DFT results

## PtSiTa [No. 11]
SOGGA results
volume: 15 Å3/atom

## Cd3Zn2Te3Se2 [Cm]
PET-MAD-S 1.6 (machine-learned potential) results
volume: 30 Å3/atom

## Ba2CoLa2O12Te2 [No. 148]
r2SCAN results
volume: 14 Å3/atom

## Al4SSeSi2 [No. 82]
MS-PBEl results
volume: 23 Å3/atom

## S5SeW3 [No. 8]
rev-vdW-DF2 results
volume: 18 Å3/atom

## CdS2Zn [No. 33]
PBEsol results
volume: 22 Å3/atom

## Co2Cu9Sb [No. 164]
MACE-MPA-0 (machine-learned potential) results
remark: not the ground state
volume: 13 Å3/atom

## GaInP2 [No. 166]
r2SCAN results
volume: 23 Å3/atom

## Sc3CoCu2 [Cmmm]
PBEsol results
volume: 16 Å3/atom

## AgInSeTe [No. 7]
r2SCAN results
volume: 31 Å3/atom

## MoPd4W [No. 123]
PET-OMat-S (machine-learned potential) results
volume: 15 Å3/atom

## Rb3Se3TaTe [No. 36]
HSE06 results
volume: 39 Å3/atom

## NbMn [Pm-3m]
PBEsol results
volume: 14 Å3/atom

## MgLaRhSi2 [F222]
PBEsol results
remark: doubtful: it relaxed to a cell whose proportions differ from the given one's by over 8%
volume: 18 Å3/atom

## CdPb3SSe3 [No. 99]
PET-OMAD-S (machine-learned potential) results
volume: 26 Å3/atom

## Ir3V [No. 194]
PBEsol results
volume: 14 Å3/atom
observed: Ir3V (Pm-3m): volume = 13.83 Å³/atom (diffraction)

## Cd3Mg2Se3Te2 [No. 160]
r2SCAN+rVV10 results
volume: 30 Å3/atom

## Ge2NiSr [No. 65]
r2SCAN results
volume: 20 Å3/atom

## BaSr3Cu4O6 [P1]
PBEsol results
volume: 19 Å3/atom

## In2La2LiMg2Pt [No. 1]
PBEsol results
volume: 23 Å3/atom

## Cu2S4SnZn [No. 5]
HSE06 results
volume: 20 Å3/atom
observed: Cu2S4SnZn (I-4): volume = 20.02 Å³/atom (293 K, diffraction)

## AsCsNa4PRb [No. 5]
SevenNet-0 (machine-learned potential) results
remark: doubtful: it relaxed to a cell whose proportions differ from the given one's by over 8%
volume: 33 Å3/atom

## In2Pt [No. 140]
r2SCAN+SOC results
volume: 20 Å3/atom
observed: In2Pt (Fm-3m): volume = 21.37 Å³/atom (diffraction)

## CaCuMg5Zn [No. 44]
PET-OMat-S (machine-learned potential) results
volume: 22 Å3/atom

## Mo3W [Fm-3m]
r2SCAN results
volume: 16 Å3/atom

## Mo2STe3 [No. 31]
SCAN+rVV10 results
volume: 24 Å3/atom

## bcc Au
EAM (force field) results
volume: 17 Å3/atom
observed: Au (Fm-3m): volume = 16.96 Å³/atom (diffraction)

## Au5Ag6Zn [Immm]
PBEsol results
volume: 17 Å3/atom

## CZr2 [No. 164]
HSE06 results
volume: 17 Å3/atom

## O3TiZn [No. 36]
r2SCAN+rVV10 results
volume: 10 Å3/atom

## Ba2CaGe6Ni3Sn3 [No. 42]
r2SCAN results
volume: 21 Å3/atom

## AuIn [No. 194]
r2SCAN results
volume: 22 Å3/atom